Computed values

Y₂InAs in Cmcm, compare: mixture
functional: RPBE
RPBE equilibrium volume: 27.39 Å³ per atom
E_form (GGA-RPBE): -0.952 eV per atom

WB₃P₅ in P6₃mc, compare: mixture
functional: RPBE
RPBE equilibrium volume: 13.53 Å³ per atom
E_form (GGA-RPBE): -0.351 eV per atom

ThRu₃Si₂ in P6/mmm, compare: mixture
functional: RPBE
RPBE equilibrium volume: 16.82 Å³ per atom
E_form (GGA-RPBE): -0.723 eV per atom

MgZr₂Ni₂ in P4/mbm, compare: mixture
functional: RPBE
RPBE equilibrium volume: 17.80 Å³ per atom
E_form (GGA-RPBE): -0.383 eV per atom

Tl₂Hg₃Se₄ in C2/c, compare: mixture
functional: RPBE
RPBE equilibrium volume: 44.32 Å³ per atom
E_form (GGA-RPBE): -0.215 eV per atom
experiment: volume = 27.26 Å³/atom (293 K, diffraction)

ordered In₀.₅Al₀.₅N in I4̄2d, compare: mixture
functional: RPBE
RPBE equilibrium volume: 13.33 Å³ per atom
E_form (GGA-RPBE): -0.448 eV per atom

YZr₃Si₄ in Pmma, compare: mixture
functional: RPBE
RPBE equilibrium volume: 18.94 Å³ per atom
E_form (GGA-RPBE): -0.861 eV per atom

Au₃AsSe₃ in R3c, compare: mixture
functional: RPBE
RPBE equilibrium volume: 27.94 Å³ per atom
E_form (GGA-RPBE): -0.067 eV per atom

LuYO3 in Cm, compare: mixture
functional: RPBE
RPBE equilibrium volume: 13.98 Å³ per atom
E_form (GGA-RPBE): -3.321 eV per atom

CeMgF₆ in Fm3̄m, compare: mixture
functional: RPBE
RPBE equilibrium volume: 19.09 Å³ per atom
E_form (GGA-RPBE): -3.584 eV per atom

CuBS2 in I-42d, compare: elements
functional: RPBE
RPBE equilibrium volume: 14.68 Å³ per atom
E_form (GGA-RPBE): -0.269 eV per atom

rhombohedral perovskite caesium germanium iodide, compare: elements
functional: RPBE
RPBE equilibrium volume: 60.72 Å³ per atom
E_form (GGA-RPBE): -0.858 eV per atom
experiment: volume = 42.79 Å³/atom (293 K, diffraction)

HfPtCu in Cmcm, compare: elements
functional: RPBE
RPBE equilibrium volume: 17.18 Å³ per atom
E_form (GGA-RPBE): -0.765 eV per atom

Tl₂PbCdSe₄ in C2, compare: mixture
functional: RPBE
RPBE equilibrium volume: 31.57 Å³ per atom
E_form (GGA-RPBE): -0.340 eV per atom

Sr₃CaHfO₆ in R3̄c, compare: mixture
functional: RPBE
RPBE equilibrium volume: 16.12 Å³ per atom
E_form (GGA-RPBE): -2.822 eV per atom

ordered PtSn₀.₅Si₀.₅ in Pmn2₁, compare: mixture
functional: RPBE
RPBE equilibrium volume: 18.01 Å³ per atom
E_form (GGA-RPBE): -0.546 eV per atom

Pd₃Sb in Fm3̄m, compare: mixture
functional: RPBE
RPBE equilibrium volume: 17.13 Å³ per atom
E_form (GGA-RPBE): -0.343 eV per atom

UMo₄Ir₁₅ in R3̄m, compare: mixture
functional: RPBE
RPBE equilibrium volume: 15.23 Å³ per atom
E_form (GGA-RPBE): -0.364 eV per atom

SrInGaO₄ in Pnma, compare: mixture
functional: RPBE
RPBE equilibrium volume: 15.99 Å³ per atom
E_form (GGA-RPBE): -1.951 eV per atom

KNi2S3 in R-3m, compare: mixture
functional: RPBE
RPBE equilibrium volume: 22.13 Å³ per atom
E_form (GGA-RPBE): -0.559 eV per atom

lithium calcium borate (LiCaBO₃) in P6₃/m, compare: elements
functional: RPBE
RPBE equilibrium volume: 12.15 Å³ per atom
E_form (GGA-RPBE): -2.514 eV per atom
experiment: LiCaBO3 (Pbca): volume = 10.30 Å³/atom (diffraction)

sodium sulphite (Na₂SO₃) in P3̄, compare: mixture
functional: RPBE
RPBE equilibrium volume: 14.80 Å³ per atom
E_form (GGA-RPBE): -1.537 eV per atom
experiment: volume = 13.10 Å³/atom (diffraction), formation enthalpy = -263.1 kcal/mol, or -1.902 eV/atom (298 K)

Hf₃GeO₈ in Pca2₁, compare: mixture
functional: RPBE
RPBE equilibrium volume: 11.95 Å³ per atom
E_form (GGA-RPBE): -2.777 eV per atom

Ra₂SrMoO₆ in I4/m, compare: mixture
functional: RPBE
RPBE equilibrium volume: 17.17 Å³ per atom
E_form (GGA-RPBE): -2.387 eV per atom